crystal, space group, theory, remark, mean atomic volume [A^3/atom], lab value
monoclinic HfZrNb4C2N4, "C2/m, No. 12", DFT (r2SCAN), -, 11.4, -
cubic calcium titanium trioxide, -, optB88-vdW, -, 11.6, "CaTiO3 (Pnma): volume = 11.17 Å³/atom (298 K, diffraction)"
monoclinic BaNCSCl, "P21/m, No. 11", DFT (PBE), -, 24.4, volume = 23.32 Å³/atom (diffraction)
monoclinic Bi2Sb2Se3TeS2, "Cm, No. 8", PBE+D3(BJ), -, 27.3, -
tetragonal HfSiO4 (hafnium(IV) silicate), "I41/amd, No. 141", SevenNet-0 (machine-learned potential), -, 11.0, volume = 10.73 Å³/atom (diffraction)
cubic SrCaOsH6, "F-43m, No. 216", DFT (PBEsol), -, 11.1, -
orthorhombic SnTiO4, "Cmmm, No. 65", SevenNet-l3i5 (machine-learned potential), -, 11.7, -
cubic ZnTe (zinc telluride), "F-43m, No. 216", DFT (PBEsol), -, 28.8, volume = 28.08 Å³/atom (diffraction)
orthorhombic CuAlF4, "Cmmm, No. 65", SevenNet-l3i5 (machine-learned potential), doubtful: it relaxed to a cell whose proportions differ from the given one's by over 8%, 12.5, -
RbLuSe2, R-3m, PBE+D3(BJ), -, 28.9, "volume = 29.06 Å³/atom (153 K, diffraction)"
C11b tungsten silicide, -, MACE-MPA-0 (machine-learned potential), -, 13.5, volume = 13.48 Å³/atom (diffraction)
rhombohedral TaAsBr, "R3m, No. 160", PBE+D3(BJ), -, 21.6, -
orthorhombic Fe2PtPd, "Pmmm, No. 47", PET-OMat-S (machine-learned potential), -, 13.1, -
Ca2ZnBN3, I4/mmm, DFT (PBE), -, 13.7, -
cubic H4NBr, "P-43m, No. 215", DFT (PBEsol), -, 10.4, volume = 10.67 Å³/atom (diffraction)
trigonal Ca2AsCl, "P3m1, No. 156", DFT (PBEsol), -, 29.1, -
trigonal Sc6GaB2Al3N12, "P31m, No. 157", DFT (PBEsol), -, 11.5, -
tetragonal In4GaPAs4, "I-4m2, No. 119", DFT (PBEsol), -, 26.5, -
cubic Si3As4, "P-43m, No. 215", DFT (PBE), -, 22.1, -
B2 NiAl, Pm-3m, DFT-LDA, -, 11.4, volume = 11.96 Å³/atom (diffraction)
triclinic Zn5S3TeSe, "P1, No. 1", Stillinger-Weber (force field), -, 22.2, -
Hf2GeSiO8, C2/m, DFT (r2SCAN), -, 10.5, -
face-centered cubic gold, -, PBE+D3(BJ), -, 17.2, "volume = 16.88 Å³/atom (293 K, diffraction)"
tetragonal TiCu, "P4/mmm, No. 123", DFT (PBE), doubtful: it relaxed to a cell whose proportions differ from the given one's by over 8%, 14.4, volume = 14.08 Å³/atom (diffraction)
rhombohedral Sn3SeS5, "R3, No. 146", PET-OMAD-S+D3(BJ) (machine-learned potential), -, 21.5, -
RbAsO3, Pm-3m, revPBE, -, 12.7, -
TaW2, P-3m1, DFT (PBE), -, 16.7, -
orthorhombic TaTiSi2, "Cmmm, No. 65", DFT (PBE), -, 15.4, -
disodium sulfate (V), -, MACE-MPA-0 (machine-learned potential), -, 13.3, volume = 12.67 Å³/atom (diffraction)
hexagonal MoP (molybdenum monophosphide), "P63/mmc, No. 194", MACE-MPA-0 (machine-learned potential), -, 14.2, MoP (P-6m2): volume = 14.35 Å³/atom (diffraction)
orthorhombic MgZnCd2F8, "Immm, No. 71", PET-MAD-S 1.6+D3(BJ) (machine-learned potential), -, 13.1, -
NbV2C3, Immm, DFT (PBE), -, 9.9, -